Crystal	Space group	System	Theory	Theoretical energy gap [eV]	experimental value
CSi6Sn3	Cm	-	TASK	0.41	-
LaNi2P2	I4/mmm	(001)-plane biaxial strain: +2%, cell clamped out of plane	HSE06	0.00	unstrained LaNi2P2 (I4/mmm): band gap 0 eV (metallic, no gap)
CuS2Sc	I-42d	using the CuInS2 cell parameters	HSE06	2.26	unstrained CuS2Sc (P3m1): band gap 2.05 eV (powder, diffuse reflection spectroscopy)
ordered Mg0.4Cd0.6Se0.4S0.6	Cm	-	WC	1.37	-
ThCr2Si2-type GdIr2Si2	-	(001) plane strained biaxially by -2%	MGGAC	0.00	-
InS3Sb	C2/m	(100)-plane biaxial strain: +1%, cell clamped out of plane	DD-RSH-CAM	1.81	-
Ca2La4NOPb2	I4/mmm	using the Ca2La4Sn2ON cell parameters	r2SCAN	0.00	-
AgAlMg2Se4	I-42m	(001) plane strained biaxially by +2.4%	LDA	1.62	-
InLu2Mg2Y	P3m1	-	HSE06	0.00	-
O5PbTi2	C2	-	GW (G₀W₀@PBEsol)	4.23	-
Sc7AlN8	Cmmm	-	DSH	1.39	-
CuGaC4P2N2	Cmm2	-	DD-r2SCANH	5.50	-
Ag3Ga2Sr	P6/mmm	using the SrPt3Ga2 cell parameters	LDA	0.00	-
C2MoTa	P6_3/mmc	-	PBEsol	0.00	-
As2BaHfO8	C2/m	-	HISS	7.14	-
PtPd	P-6m2	-	HSE06	0.00	-